r²SCAN+U+rVV10 run on VF4 (P21/c) finished: average volume per atom = 12.1 A^3/atom; vs measured: volume 12.83 Å³/atom (diffraction)